Simulation summary

When Zn₂OS (110) (space group I4̄2d) (8.7 Å thick film) is calculated with r2SCAN+rVV10, the electron affinity (EA) is 4.08 eV.
We ran HSE12s on the (111) surface of vacancy-ordered double perovskite Cs2HfBr6 (space group Fm-3m) (12.4 Å film) and found that its theoretical energy gap is 4.67 eV.
We ran revPBE0 on Ir substituting for Sb in SnSb2Te4 (space group R-3m) (1 in 8) and found that its theoretical width of the largest electronic gap close to EF is 1.022 eV and its theoretical HOMO-LUMO energy gap ΔEHL is 1.022 eV.
We ran HSE03 on La₃Ni₂N₃P₂ (space group I4/mmm) and found that its volume per atom is 15.3 Å³/atom.
When LiNbO3-type MgTiO₃ is calculated with PBEsol, the K0 is 171 GPa. In the lab, MgTiO3 (R-3) shows a bulk modulus of 161 GPa (single crystal, high-pressure single-crystal X-ray diffraction).
We ran r2SCAN+D3(BJ)-ATM on Sb_Ge (8-fold site) in HfGe₂ (space group C2/c) (on 1 of 20 sublattice sites) and found that its near-Fermi-level density of states (DOS, window half-width ≈ 0.4 eV) is 0.309 states/eV per atom.
When Ba₂Sc₂Cu₂Te₃Se₃ (space group Cm) is calculated with r2SCAN, the volume per atom is 27.4 Å³/atom.
When Au_Mo (11-fold site) in Mo₃Al₈ (space group C2/m) (Au doping level: 16.7%) is calculated with r2SCAN (remark: doubtful: the result may have an error that comes from the set-up or the analysis), the mean distance between the dopant and its 11 nearest neighbours is 2.799 Å.